{"compound": "Ni3Ge2", "space_group": "Pnma, orthorhombic", "method": "r²SCAN", "atomic volume [Å3/atom]": 12.5}
{"compound": "Cs4Si4Te3Se7", "space_group": "P213", "method": "r²SCAN+rVV10", "atomic volume [Å3/atom]": 37.9}
{"compound": "LiAl2VN4", "space_group": "Pmn21", "method": "r²SCAN", "atomic volume [Å3/atom]": 10.7}
{"compound": "Al4Si3O12", "space_group": "Pnma, orthorhombic", "method": "r²SCAN", "atomic volume [Å3/atom]": 9.9}
{"compound": "YNi4B", "space_group": "P6/mmm, hexagonal", "method": "GGA-PBEsol", "atomic volume [Å3/atom]": 12.0}
{"compound": "HfTa23C12", "space_group": "P3m1", "method": "r²SCAN", "atomic volume [Å3/atom]": 13.9}
{"compound": "VMo3O11F", "space_group": "P1, triclinic", "method": "r²SCAN+U", "atomic volume [Å3/atom]": 13.0}
{"compound": "AlGeTe", "space_group": "R-3m", "method": "r²SCAN+rVV10", "atomic volume [Å3/atom]": 28.2}
{"compound": "YIr2Ge2", "space_group": "P4/nmm", "method": "r²SCAN", "atomic volume [Å3/atom]": 17.7}
{"compound": "FePtSb6", "space_group": "Pn-3, cubic", "method": "r²SCAN", "atomic volume [Å3/atom]": 24.6}
{"compound": "Sc2BC2", "space_group": "I4/mmm, tetragonal", "method": "GGA-PBEsol", "atomic volume [Å3/atom]": 11.5}
{"compound": "Be3SiO5", "space_group": "P21, monoclinic", "method": "r²SCAN", "atomic volume [Å3/atom]": 8.2}
{"compound": "Cs3NaAl4O8", "space_group": "P-1", "method": "r²SCAN", "atomic volume [Å3/atom]": 17.7}
{"compound": "Ta2V4O9", "space_group": "P321, trigonal", "method": "r²SCAN+U", "atomic volume [Å3/atom]": 11.1}
{"compound": "PbCu2O3", "space_group": "Pmmn, orthorhombic", "method": "r²SCAN+U+rVV10", "atomic volume [Å3/atom]": 14.1}
{"compound": "Pb3Ti4SnW4O24", "space_group": "P1", "method": "r²SCAN", "atomic volume [Å3/atom]": 12.4}
{"compound": "Hg2Zn3Se3", "space_group": "Pmm2, orthorhombic", "method": "r²SCAN+rVV10", "atomic volume [Å3/atom]": 23.8}
{"compound": "LiPdCrO4", "space_group": "P4122, tetragonal", "method": "r²SCAN+U", "atomic volume [Å3/atom]": 10.5}
{"compound": "SrFe2O4", "space_group": "P21, monoclinic", "method": "r²SCAN", "atomic volume [Å3/atom]": 14.7, "experimental value": "SrFe2O4 (P21/c): volume 14.32 Å³/atom (diffraction)"}
{"compound": "SrCa7Sb8S16F8", "space_group": "P1", "method": "r²SCAN+rVV10", "atomic volume [Å3/atom]": 21.2}
{"compound": "ScZr2Ti3CuTe2", "space_group": "Amm2", "method": "r²SCAN+rVV10", "atomic volume [Å3/atom]": 19.3}
{"compound": "La2YGa3Al2O12", "space_group": "I41/acd, tetragonal", "method": "r²SCAN", "atomic volume [Å3/atom]": 11.9}
{"compound": "stannite Ag2CdGeSe4", "space_group": "I-42m", "method": "r²SCAN", "atomic volume [Å3/atom]": 26.4}
{"compound": "Cs3CoO4", "space_group": "P213, cubic", "method": "r²SCAN+U", "atomic volume [Å3/atom]": 22.6}